crystal, space group, system, measured, theory, remark, result
powellite (calcium molybdate), -, "(1 0 1) face, 14.2 Å slab", -, HSE06, -, surface energy 0.53 J/m2
In7P5Sb2, R3m, "neutral In vacancy (site 2 of 7), 42-atom cell", -, r²SCAN, "doubtful: the moment doesn't fit the electron count, so bands are partly filled on this k-mesh", net spin moment of the cell 2.111 μB; largest spin moment on one atom 0.365 μB
Sc2C (discandium carbide), No. 164, "P substitutional on C (PC), 1/9 substitution", -, r2SCAN+D3(BJ), -, density of states within about 0.4 eV of the Fermi level 0.755 states/eV per atom
Ca2PtNi3, No. 166, "neutral N interstitial (N(i)), supercell of 24 atoms", -, mBEEF, -, density of states within about 0.4 eV of the Fermi level 0.616 states/eV per atom
(1 1 0)-oriented CoPt5Ni4 surface, No. 123, 5.7 Å slab, -, PBEsol, -, mean distance to the nearest neighbour 2.562 Å; distance between the film's outermost nuclei 3.723 Å; shortest distance between two atoms 2.537 Å
TiMo, Pmmn, "(010) surface, 7.9 Å film", -, WC, doubtful: it includes the strain energy of another functional's geometry, surface energy 2.84 J/m2
double perovskite Ba2ScSbO6, -, -, a = 8.2 Å (powder X-ray diffraction), r²SCAN, -, lattice constant a 8.221 Å
(1 0 0)-oriented Fe2Pt4Pd3 surface, No. 12, 8.2 Å slab, -, PBEsol, -, density of states within about 0.2 eV of the Fermi level 0.854 states/eV per atom; spin polarisation near the Fermi level -20.14 %
Ru2CoNiAl4, No. 123, -, -, OFR2, -, density of states within about 0.4 eV of the Fermi level 0.290 states/eV per atom
MnAu6CdAg, No. 8, -, -, PBEsol+DMFT, -, largest lasting moment of a d shell in the paramagnet 3.868 μB; largest instantaneous moment of a d shell 3.952 μB
Hf3TaSiC, Aem2, -, -, PET-MAD-S 1.6 (machine-learned potential), -, energy of formation -0.46 eV/atom
(11-20)-oriented SnSi3C surface, No. 160, 7.4 Å slab, -, r²SCAN, -, mean distance to the nearest neighbour 2.103 Å; distance between the film's outermost nuclei 7.650 Å; shortest distance between two atoms 1.758 Å
Ti3TaRu3Co, No. 99, "neutral Ru on the Co site (RuCo), supercell of 32 atoms", -, PBEsol, -, density of states within about 0.4 eV of the Fermi level 0.564 states/eV per atom; spin polarisation near the Fermi level 7.52 %; net spin moment of the cell 4.838 μB; largest spin moment on one atom 1.275 μB
(0 0 1)-oriented CoRuP2 surface, No. 11, 17.3 Å slab, -, r2SCAN+rVV10, -, work function 5.32 eV
Pd4Ni4Pt, I4/mmm, -, -, PBEsol, -, calculated band gap 0.00 eV
La2Ir4Sn3Ge, No. 115, "neutral missing Sn atom (VSn) (4-fold site), supercell of 30 atoms", -, PBEsol, -, density of states within about 0.4 eV of the Fermi level 0.553 states/eV per atom
(1 0 0)-oriented TaNb2C3 surface, No. 129, 7.9 Å slab, -, HSE06, -, work function 3.78 eV
Sr2Ag5Al3, No. 21, "Li substitutional on Ag (LiAg) (site 4 of 4), 1/15 substitution", -, PBEsol, -, substitution energy 0.13 eV
Zn2Cr3GaSe8, R-3m, "neutral Zn vacancy, 28-atom cell", -, PBEsol, "not the ground state; doubtful: the moment doesn't fit the electron count, so bands are partly filled on this k-mesh", net spin moment of the cell 16.2 μB; largest spin moment on one atom 2.787 μB
La2Pd5Ge2, No. 123, "neutral missing La atom (VLa) (12-fold site), 36-atom cell, chemical potentials of the pure elements", -, HSE06, doubtful: it includes the strain energy of another functional's geometry, defect formation energy 4.55 eV
Ca2MgCu4, I4/mcm, "(101) surface, 9.0 Å film", -, PBEsol, -, density of states within about 0.2 eV of the Fermi level 0.489 states/eV per atom
Ti5CN4, No. 139, -, -, r2SCAN+rVV10, -, volume 9.5 Å³/atom
(1 0 0)-oriented Ir2NiO6 surface, No. 136, 8.9 Å slab, -, PET-OMat-S (machine-learned potential), -, surface energy 1.55 J/m2
Y2OS2, No. 14, "Br substitutional on S (BrS) (5-fold site), 1/16 substitution", -, DD-RSH-CAM, -, calculated widest gap near the Fermi level 3.180 eV; net spin moment of the cell 1 μB; largest spin moment on one atom 0.107 μB
Pb6STe5, No. 2, "neutral missing Pb atom (VPb) (next to 2 S and 4 Te), 24-atom cell, chemical potentials of the pure elements", -, AM05, doubtful: it includes the strain energy of another functional's geometry, defect formation energy 1.90 eV
Rb2LiAlF6, P-3m1, "(11-20) surface, 5.9 Å film", -, r²SCAN, -, ionization energy 7.59 eV
(10-10)-oriented Sc4IrCu2Al surface, No. 166, 4.0 Å slab, -, HSE06, -, calculated band gap 0.00 eV
HfPd6Ag, No. 123, "Mg substitutional on Ag (MgAg), 1/4 substitution", -, HSE12s, -, density of states within about 0.4 eV of the Fermi level 0.452 states/eV per atom
WMoSTe3, No. 156, "neutral missing W atom (VW) (next to 3 S and 3 Te), 48-atom cell, chemical potentials of the pure elements", -, HSE06, doubtful: it includes the strain energy of another functional's geometry, defect formation energy 3.54 eV
HfZr2, No. 189, "Ta substitutional on Zr (TaZr) (next to 6 Hf and 6 Zr), dopant: Ta, 25%", -, LAK, -, density of states within about 0.4 eV of the Fermi level 1.040 states/eV per atom
(0 1 0)-oriented Pd6ZnIn5 surface, No. 12, 13.7 Å slab, -, HISS, doubtful: it includes the strain energy of another functional's geometry, surface energy 1.01 J/m2
CaGaI3, C2/m, -, -, LDA, -, calculated smallest direct gap 2.838 eV